{"formula": "ordered Mg₀.₅Zn₀.₅O", "sg": "I4̄2d", "case": "(103) facet", "xc": "r2SCAN", "surface formation energy [J m-2]": 1.6}
{"formula": "CdSc₂O₂", "sg": "I4/mmm", "xc": "r2SCAN", "shear modulus [GPa]": 45, "elastic modulus (E) [GPa]": 116}
{"formula": "pseudowollastonite-type SrGeO₃", "sg": "C2/c", "xc": "r²SCANh", "electronic contribution to the dielectric constant": 2.79, "min ω_opt(Γ) [cm-1]": 81, "ω_max(Γ) with LO–TO splitting [cm-1]": 910}
{"formula": "Mo₂O₃", "sg": "R3̄c", "case": "temperature: 300", "xc": "HSE06", "fractional four-phonon scattering rate Γ_4/Γ_tot of heat-carrying phonons at 300 K from the HSE06 Boltzmann transport equation (BTE) [%]": 19.4, "HSE06 BTE mean free path Λ_50 at 50% thermal conductivity accumulation at 300 K [nm]": 15.2}
{"formula": "Cu₂HgGeSe₂S₂", "sg": "C2", "case": "temperature: 300, mass of: Hg, mass: 112.4", "xc": "Boltzmann equation in r²SCAN, with Hg's mass set to 112.4", "remark": "without scattering by electrons", "r2SCAN lattice thermal conductivity κ_lat in the b direction at 300 K from the Boltzmann transport equation with one element's mass altered [W/m·K]": 1.80, "lattice thermal conductivity along the c axis at 300 K (BTE, r2SCAN, one element's mass modified) [W/m·K]": 2.19}
{"formula": "NaHgIn", "sg": "Pnma", "case": "(100) facet", "xc": "r2SCAN", "surface formation energy [J m-2]": 0.5}
{"formula": "orthorhombic BaNb₂O₆", "sg": "C222₁", "xc": "HSE06", "calculated energy gap [eV]": 4.6, "lab value": "band gap 3.77 eV (powder, diffuse reflectance)"}
{"formula": "LaTeF", "sg": "P63/mmc", "xc": "r2SCAN", "calculated energy gap [eV]": 1.3}
{"formula": "CsMn2V2O7Cl", "sg": "Pma2", "xc": "r²SCAN+U", "volume [A^3/atom]": 17}
{"formula": "ScTi₄N₅", "sg": "Immm", "xc": "r2SCAN", "r2SCAN square-wire resistivity ρ (w = 8 nm, T = 300 K, any SOC correction included) [μΩ-cm]": 26.1, "Drude relaxation time at 300 K (r2SCAN, with any spin-orbit correction) [fs]": 5.6, "phonon-limited resistivity at 77 K from the Ziman formula (r2SCAN, including any spin-orbit correction) [μΩ-cm]": 1.93, "unscreened free-carrier plasma energy (r2SCAN meta-GGA, any SOC correction included) [eV]": 6.08, "temperature coefficient of the phonon-limited resistivity at 300 K (r2SCAN, with any spin-orbit correction) [% per K]": 0.435, "ratio of the largest to the smallest principal resistivity": 1.34}
{"formula": "InP₃O₉", "sg": "Cc", "case": "(010) facet", "xc": "r2SCAN", "surface formation energy [J m-2]": 1.4}
{"formula": "Sr₄Al₆O₁₂Se", "sg": "I4̄3m", "xc": "HSE06", "calculated lowest direct bandgap [eV]": 4.14, "bandgap calculated with spin–orbit coupling (SOC) [eV]": 4.05}